DFT results

We ran PET-MAD-S 1.6 (machine-learned potential) on TaNb3Bi4 (Pmm2, No. 25) and found that its arithmetic mean of the Voigt and Reuss shear moduli is 63.60 GPa and its aggregate Young's modulus Y (VRH) is 162.6 GPa.
When Na5InS4 (P21/m, No. 11) is calculated with PET-MAD-S 1.6 (machine-learned potential), the cell volume per atom is 23 Å3/atom.
We ran PBEsol on Cs2TiCl3Br3 (R3m, No. 160) (pressurized to 4.5 GPa) and found that its cell volume per atom is 26 Å3/atom.
We ran PET-MAD-S 1.6 (machine-learned potential) on Ga6P5As (P-4m2, No. 115) ([100] axis strained uniaxially by -1%) and found that its strain energy is 0.862 meV atom⁻¹ and its uniaxial tensile stress (negative in compression) is -1.308 GPa.
When TaNbCo4 (R-3m) (+4.5% biaxial strain in the (0001) plane, other dimensions held) is calculated with AM05, the near-Fermi-level density of states (DOS, window half-width ≈ 0.4 eV) is 1.612 states/eV per atom, the degree of spin polarisation around E_F is -12.40 % and the largest single-site spin moment (m_max) is 0.647 μ_B.
When KTaS3 (R3m, No. 160) is calculated with PBEsol, the enthalpy of formation is -1.0 eV/atom.
Experimentally, WP (Pnma) at ambient pressure has a volume of 14.39 Å³/atom (diffraction). When MnP-type WP (pressurized to 3 GPa) is calculated with PET-MAD-S 1.6 (machine-learned potential), the cell volume per atom is 14 Å3/atom.
We ran PBE on Nb4SiCN2 (C2/m, No. 12) (biaxial ε_∥ = +1.5%, (001) plane) and found that its cell volume per atom is 14 Å3/atom.
We ran PBE on La3Ru8B6 (Fmmm) (+1.8% shear strain between [100] and [001]) and found that its near-Fermi-level density of states (DOS, window half-width ≈ 0.4 eV) is 0.700 states/eV per atom, its strain energy is 0.918 meV atom⁻¹ and its shearing stress (τ) is 1.293 GPa.
We ran MACE-MPA-0 (machine-learned potential) on Sr2LaTaN4 (C2/m, No. 12) and found that its cell volume per atom is 16 Å3/atom.
We ran WC on Ti6CN5 (P-3m1) and found that its enthalpy of formation is -2.0 eV/atom.
We ran PBE+D3(BJ) on NaAlBr4 (Cmmm, No. 65) and found that its cell volume per atom is 27 Å3/atom.
We ran rev-vdW-DF2 on Hf3Pb3C4Ge2 (P3m1, No. 156) and found that its enthalpy of formation is 0.5 eV/atom.
We ran PBEsol on Al2Ga3N5 (R3m, No. 160) and found that its cell volume per atom is 11 Å3/atom.
When Ca3Sc2N4 (C2/c, No. 15) is calculated with PBE, the mass density is 3.089 g/cm3, the mean NN distance is 2.245 Å, the lattice parameter a is 10.92 Å, the b-axis lattice constant is 8.501 Å, the c-axis lattice parameter is 6.167 Å and the β angle of the conventional unit cell is 90.53 °.
We ran PBEsol on In2GaP3 (I-4m2, No. 119) (biaxial ε_∥ = -2%, (001) plane) and found that its strain energy is 6.345 meV atom⁻¹ and its average in-plane stress (σ_xx + σ_yy)/2 (tensile > 0) is -2.167 GPa.
In the lab, unstrained CsMgCl3 (P63/mmc) shows a band gap of 8.5 eV. We ran optB88-vdW on hexagonal CsMgCl3 (P63/mmc) (-1.5% biaxial strain in the (0001) plane) and found that its computed bandgap energy is 5.4 eV.
We ran PBEsol on Sn3N4 (P31c) and found that its effective mass of electrons is 0.09 m_0.
When CdHgZnS3 (Imm2, No. 44) (using the CdHgZnSe3 cell parameters) is calculated with PBEsol, the computed bandgap energy is 0.3 eV.
When LaRh3 (R-3m, No. 166) (pressurized to 3 GPa) is calculated with PBEsol, the volume change is -1.710 %.
We ran rev-vdW-DF2 on Sn4S2SeTe (Pm, No. 6) and found that its enthalpy of formation is -0.5 eV/atom.
When Al3RhN (Pm-3m, No. 221) is calculated with PBE, the enthalpy of formation is -0.5 eV/atom.
When NiCu2Al3 (P4/mmm, No. 123) is calculated with PBE, the near-Fermi-level density of states (DOS, window half-width ≈ 0.2 eV) is 0.223 states/eV per atom.
When Pb2SnTiO6 (Amm2, No. 38) (biaxial ε_∥ = -1%, (001) plane) is calculated with PBE, the computed smallest direct gap is 2.213 eV.